Formula, Space group, Case, experiment, Functional, Result
Cd1 Cu2 S3 Se1 Sn1, "Cm, no. 8", -, -, r2SCAN meta-GGA, D_calc 5.04 g cm⁻³; ΔE vs. competing phases 17 meV per atom; cohesion energy 3.44 eV/atom
D019 WIr3, -, (0001) surface plane, -, r2SCAN+rVV10, E_surf 3.22 J m⁻²
Hf3B4, Immm, -, -, DFT (PBEsol), D_calc 12.05 g cm⁻³; ΔE vs. competing phases 21 meV per atom; density of states at the Fermi level 0.34 per eV per atom
Na2 O9 Te4, "P-1, no. 2", -, "Na2 O9 Te4 (Pccn): volume 15.48 Å³/atom (298 K, diffraction)", r2SCAN meta-GGA, volume 15.6 Å^3/atom
Cs1 Gd1 Hg1 Te3, "Cmcm, no. 63", -, -, HSE06 hybrid DFT, computed minimum direct band gap 1.74 eV
ordered Mg0.2Cd0.8O, "I-4, no. 82", (210) surface plane, -, r2SCAN meta-GGA, ionisation energy 5.86 eV
cubic antiperovskite Mn3InN, -, -, -, r2SCAN+rVV10, shear modulus 66 GPa; E-modulus 164 GPa
Gd2 Hf2 O7, "Fd-3m, no. 227", -, -, r2SCAN+rVV10, net magnetic moment μ 0.00 Bohr magnetons per atom
Mn1 Sc1 Si1, "P-62m, no. 189", (20-21) surface plane, -, r2SCAN meta-GGA, E_surf 1.68 J m⁻²
Ba3 Cu2 O6, "I4/mmm, no. 139", (001) surface plane, -, r2SCAN meta-GGA, vacuum work function 3.39 eV
TmAu, Cmcm, -, -, r2SCAN meta-GGA, E_f -1.01 eV/atom
O1 Te1 Th1, "P4/nmm, no. 129", -, -, r2SCAN meta-GGA, net magnetic moment μ 0.00 Bohr magnetons per atom
ordered W0.75Mo0.25Se2, "P-6m2, no. 187", "neutral W vacancy defect (Vac_W), W-rich", -, r2SCAN+rVV10, ΔEf 5.46 eV
B6 La1 Ni12, "Cmc2_1, no. 36", -, -, r2SCAN meta-GGA, D_calc 7.81 g cm⁻³; ΔE vs. competing phases -73 meV per atom; cohesion energy 5.51 eV/atom; density of states at the Fermi level 0.43 per eV per atom
AgMgCl3, R-3, -, -, r2SCAN+rVV10, net magnetic moment μ 0.00 Bohr magnetons per atom
Rb2SiSb2, Ibam, -, -, HSE06 hybrid DFT, computed Eg 1.16 eV
Ga1 O6 Ta1 Ti1, "P4_2nm, no. 102", -, -, G0W0 with spin-orbit coupling, computed Eg 3.73 eV
double perovskite Ba2InNbO6, -, (100) surface plane, -, r2SCAN+rVV10, E_surf 1.35 J m⁻²
ordered Mg0.5Zn0.5Se0.5S0.5, "P3m1, no. 156", Se-site Sn (Sn_Se), -, "the study of a defect (r2SCAN, against HSE06's band edges, with one trapped carrier's self-interaction removed)", defect formation energy at mid-gap under the most favorable growth conditions 2.69 eV
alpha-CaSiN2, -, Si-site B (B_Si), -, "the study of a defect (r2SCAN, along one configuration coordinate)", defect Huang-Rhys factor S 12.4; RT width of the acceptor PL band 0.687 eV
V6SiSb, Pm-3, (201) surface, -, r2SCAN meta-GGA, vacuum work function 4.06 eV
La4Si3, I-43d, (321) surface, -, r2SCAN meta-GGA, E_surf 1.00 J m⁻²
Ca2 N2 Si1, "P4_2/mbc, no. 135", -, -, r2SCAN meta-GGA, E_f -1.19 eV/atom
Pb3(BO3)2, C2/m, -, -, G0W0 with spin-orbit coupling, computed Eg 4.17 eV
Ti2GeC MAX phase, -, (10-11) surface plane, -, r2SCAN+rVV10, E_surf 2.36 J m⁻²
Co1 Mn5, "Cmmm, no. 65", (010) surface plane, -, RPBE, oxygen adsorption energy calculated with the RPBE functional -1.23 eV; carbon adsorption energy calculated with the RPBE functional 0.77 eV; RPBE adsorption energy of C relative to that of O 1.99 eV
N2 Zr5, "C2/c, no. 15", (301) surface plane, -, r2SCAN meta-GGA, vacuum work function 3.02 eV
Ge2 Th1, "Cmmm, no. 65", -, -, DFT (PBEsol), bulk modulus B0 99 GPa
Ca2 Fe3 Mn1 O12 Sr2, "Pm, no. 6", -, -, r2SCAN+U, net magnetic moment μ 0.75 Bohr magnetons per atom
As1 Au1 Cu2 Te4, "I-42m, no. 121", -, -, r2SCAN+rVV10, volume 27.3 Å^3/atom
As3 Bi4 Se1, "Pm, no. 6", -, -, r2SCAN+rVV10, volume 27.7 Å^3/atom
C15 ZrV2, Fd-3m, no spin, ZrV2 (Fd-3m): density 6.4 g/cm³, r2SCAN meta-GGA, D_calc 6.51 g cm⁻³; cohesion energy 4.93 eV/atom; density of states at the Fermi level 1.983 per eV per atom